DFT results

Formula  Symmetry  System  observed  Theory  Mean atomic volume [A^3/atom]
Y2Zr2O7  Fd-3m  +3.6% uniaxial strain along [001]  -  DFT (PBEsol)  13
Pd$_2$Ni  I4/mmm  ferromagnetic configuration  -  rVV10  14
MnCo$_2$Al  P4/mmm  -  -  PET-OMat-S (machine-learned potential)  12
CaV$_2$O$_6$  C2/m  -1.5% uniaxial deformation along [010]  -  PET-OMAD-S (machine-learned potential)  15
InPO$_4$  P6$_2$22  -  InPO4 (Cmcm): volume = 11.75 Å³/atom (diffraction)  WC  18
Mn$_2$Co$_{21}$B$_6$  Fm$\bar{3}$m  -  -  DFT (PBEsol)  9
Li$_{14}$Mn$_2$O$_9$  P$\bar{3}$  ε$_{biax}$ = +3% in the (0001) plane  -  r2SCAN+rVV10  10
Ba$_2$SrHf$_3$O$_9$  P4/mmm  -  -  CHGNet 0.3.0 (machine-learned potential)  15
Cr$_4$ZrSe$_8$  P$\bar{3}$m1  -  -  SevenNet-l3i5 (machine-learned potential)  21
Al$_8$N$_2$P$_4$SbAs  Fmm2  +4.5% uniaxial deformation along [001]  -  PET-OMat-S (machine-learned potential)  19
LaSiO  R$\bar{3}$m  -  -  MS1  20
Sr$_2$TaNO$_3$  Immm  -  -  N12  14
Ti3Cu  Pm-3m  -  Ti3Cu (P4/mmm): volume = 15.53 Å³/atom (diffraction)  MACE-MPA-0 (machine-learned potential)  16
InSiTe$_3$  P$\bar{3}$1m  ε$_{biax}$ = +1% in the (0001) plane  -  SevenNet-l3i5+D3(BJ) (machine-learned potential)  31
La$_4$OsRhFe$_2$Si$_8$  Cm  ε$_{biax}$ = +1% in the (001) plane  -  PET-OMat-S (machine-learned potential)  19
Hf2TiBi  Cmcm  -  -  r2SCAN meta-GGA  22
C$_{10}$H$_7$As$_3$  P$\bar{1}$  -  -  HSE06+D3  14
SrCu$_4$Ge$_3$  P4/mmm  -  -  DFT (PBEsol)  17
CsCaBiBr6  P-31c  -  -  DFT (PBEsol)  42
Pd$_6$Si  P4/mmm  at 4 GPa  -  r2SCAN meta-GGA  15
C5H10N2O7P2  P-1  at 4 GPa  C5H10N2O7P2 (P-1) at ambient pressure: volume = 9.14 Å³/atom (298 K, diffraction)  r2SCAN+D4  8
KCdCO$_3$H  P$\bar{6}$m2  -  -  DFT (PBEsol)  13
K$_2$BaIrO$_5$  Immm  at 2 GPa  -  r2SCAN meta-GGA  15
SrHgGeSe4  Ama2  -  volume = 27.61 Å³/atom (293 K, diffraction)  DFT (PBEsol)  27